{"compound": "w-boron nitride", "system": "-0.75% (0001) biaxial strain", "method": "PET-OMAD-S (machine-learned potential)", "volume [Å³ per atom]": 5.8, "experimental value": "unstrained BN (F-43m): volume = 5.91 Å³/atom (diffraction)"}